DFT results

In2S3 (R-3c), (0001) surface, 6.0 Å film | PBE | E$_{vac}$ − E$_{VBM}$ 5.95 eV
AlBP$_2$ (Cm), (010) face, slab thickness = 6.6 Å | r2SCAN | E$_{vac}$ − E$_{VBM}$ 5.40 eV
Sn$_4$S$_5$Se$_3$ (Pm), 2D slab, 2 ML | HSE06@PBE (remark: doubtful) | E$_{vac}$ − E$_{VBM}$ 6.54 eV
monoclinic ZrO$_2$ (P2$_1$/c), (001) face, slab thickness = 10.6 Å | PBE | E$_{vac}$ − E$_{VBM}$ 7.12 eV
InAs, slab model of the (110) surface, ≈9 Å thick, As → P substitution at the outermost As sites | HSE06@PBE | E$_{vac}$ − E$_{VBM}$ 5.47 eV
BC8 Ge, (110) face, 7.4-Å-thick slab passivated with hydrogen | PBE | E$_{vac}$ − E$_{VBM}$ 4.42 eV
Pb$_2$SSe (R-3m), (11-20) face, slab thickness = 4.2 Å | PBEsol | E$_{vac}$ − E$_{VBM}$ 4.83 eV
3R-GaSe, 2D slab, 1L | PBE+D3 | E$_{vac}$ − E$_{VBM}$ 5.78 eV [observed: GaSe (phase not stated): ionisation energy = 5.4 eV]
CdI2-type HfS$_2$, 2D slab, 1L | LDA | E$_{vac}$ − E$_{VBM}$ 6.40 eV
Sb$_2$Te$_3$ (Pnma), 2D slab, 2 ML | HSE06@PBE | E$_{vac}$ − E$_{VBM}$ 4.74 eV
Li4Cl3Br (C2/m), (010) surface, 7.3 Å film | r2SCAN | E$_{vac}$ − E$_{VBM}$ 6.91 eV
HfO$_2$ (Pca2$_1$), (100) face, slab thickness = 10.4 Å | revTPSS | E$_{vac}$ − E$_{VBM}$ 7.16 eV
CdZnTe$_2$ (P3m1), (11-20) face, slab thickness = 8.8 Å | r2SCAN | E$_{vac}$ − E$_{VBM}$ 5.65 eV
In$_2$SeS (R3m), 2D slab, 3 ML | r2SCAN+rVV10 (remark: doubtful) | E$_{vac}$ − E$_{VBM}$ 6.16 eV
rhombohedral BiI$_3$ (R-3), 2D slab, 3 ML | PBEsol+D3(BJ) | E$_{vac}$ − E$_{VBM}$ 6.39 eV [observed: BiI3 (R-3): ionisation energy = 6 eV (film, ultraviolet photoelectron spectroscopy)]
GaAl2P3 (Imm2), (010) surface, 11.6 Å film | PBE+D3(BJ) | E$_{vac}$ − E$_{VBM}$ 5.55 eV